Simulation summary

| Compound | Space group | System | observed | Theory | Remark | Result |
|---|---|---|---|---|---|---|
| Al8 Ga1 In1 P10 | Cm, #8 | - | - | PET-MAD-S 1.6 (machine-learned potential) | - | shear modulus (VRH average) 45.42 GPa; Young's modulus (Voigt–Reuss–Hill average) 114.1 GPa; Voigt-Reuss-Hill Poisson ratio ν_VRH 0.256; empirically estimated Vickers hardness 6.859 GPa; longitudinal sound speed in the polycrystalline material 7.020 km s⁻¹; S-wave velocity of the polycrystalline material 4.019 km s⁻¹ |
| Pb2 S1 Se1 | - | two-dimensional (2D) nanosheet, +0.5% biaxial strain in its plane | - | GGA-PBEsol | - | strain-induced change in total energy 0.413 meV atom⁻¹; mean in-plane 2D stress (positive = tensile) 0.332 N/m |
| Bi1 In3 Ni8 | P-6m2, #187 | - | - | vdW-DF-C09 | - | density of electronic states g(E) within roughly 0.4 eV on either side of the Fermi level 0.722 states/eV per atom |
| Al2 Co1 Nb1 | I-4m2, #119 | - | - | PET-OMat-S (machine-learned potential) | - | formation enthalpy -0.24 eV/atom |
| In2GaPAs2 | Cm | +1% biaxial strain in the (001) plane | - | SevenNet-l3i5 (machine-learned potential) | - | cell volume per atom 26.9 Å3/atom |
| Ge1 Mo1 Nb2 Si5 | Cm, #8 | - | - | GGA-PBEsol | - | formation enthalpy -0.52 eV/atom |
| Bi4 O12 Ti3 | C2/m, #12 | at 8 GPa | - | optB88-vdW | - | reciprocal of the direction-averaged inverse hole effective mass 1.584 m₀ |
| Ba3 O9 Sr1 V2 | P6_3/mmc, #194 | - | - | r²SCAN | - | calculated band gap on the k-point mesh, which may exceed the true gap (0 if below 0.1 eV) 2.05 eV |
| H1 I1 V1 | P6_3/mmc, #194 | at 2 GPa | - | GGA-PBE | - | lattice parameter a 4.718 Å; c-axis lattice parameter 7.029 Å; ρ 4.384 g/cc; mean distance to the closest neighbouring atom 2.079 Å; shortest H–neighbor distance in the first coordination shell 1.757 Å; d_max from H to its first coordination shell 1.757 Å |
| cubic perovskite CaSnO3 | Pm-3m, #221 | - | - | GW (G0W0 from LDA) | - | calculated minimum direct energy gap 4.619 eV |
| Ta3Nb2C5 | Cm | +1.5% uniaxial strain along [001], other dimensions held | - | SevenNet-l3i5 (machine-learned potential) | - | strain-induced change in total energy 3.595 meV atom⁻¹; uniaxial stress (+ tensile, − compressive) 6.435 GPa |
| BO2N | - | sheet, -1% uniaxial strain in its plane, at right angles to a shortest lattice vector | - | DFT-LDA | doubtful | E_vac − E_CBM 7.55 eV |
| Cs2AgSbBr6 double perovskite | - | - | a = 11.158 Å (single crystal, single-crystal X-ray diffraction) | r²SCAN | - | ρ 4.565 g/cc; mean distance to the closest neighbouring atom 3.038 Å; lattice parameter a 11.24 Å; average Cs-site bond length (12 nearest neighbors) 3.973 Å |
| Al1 Cl1 Li1 P1 | R3m, #160 | - | - | DFT-LDA | - | formation enthalpy -0.34 eV/atom |
| Al2 As1 P1 | R3m, #160 | +1% biaxial strain in the (0001) plane | - | GGA-PBEsol | - | lowest optical-branch frequency at the BZ center (negative for an imaginary mode) 86.12 cm^-1; orientationally averaged electronic relative permittivity ε_r,∞ 8.960 |
| Cd4 Se3 Te1 | Pmm2, #25 | - | - | DFT-LDA | - | θ_D from the mean sound velocity 181.2 K |
| Bi1 O4 V1 | Cmmm, #65 | - | - | TPSS | doubtful: the gap is so narrow that the bands may be crossed or inverted | calculated minimum direct energy gap 0.121 eV |
| La1 O1 | Fm-3m, #225 | on the lattice of NdO | - | PET-OMat-S (machine-learned potential) | without LO-TO splitting | top zone-centre optical mode 348 cm^-1 |
| CoSi | P63/mmc | started as NiAs type | - | r²SCAN | - | density of electronic states g(E) within roughly 0.2 eV on either side of the Fermi level 0.467 states/eV per atom; average v_F 5.743 10⁵ m/s |
| La3NbO7 | Cmcm | +2.4% uniaxial strain along [100], other dimensions held | - | HSE06@PBE | - | calculated minimum direct energy gap 4.896 eV |
| TaReSSe3 | P3m1 | - | - | PBE+D3(BJ) | - | cell volume per atom 19.5 Å3/atom |
| BaLa2TiO6 | R32 | at 4 GPa | - | DFT-LDA | - | cell volume per atom 16.0 Å3/atom |
| Ge8 S1 Se7 | Cm, #8 | -2.25% uniaxial strain along [010] | - | DFT-LDA | doubtful | reciprocal of the direction-averaged inverse hole effective mass 0.413 m₀ |
| monoclinic NaOH | P2_1/m, #11 | -1% biaxial strain in the (001) plane | - | GGA-PBEsol | - | calculated minimum direct energy gap 3.013 eV |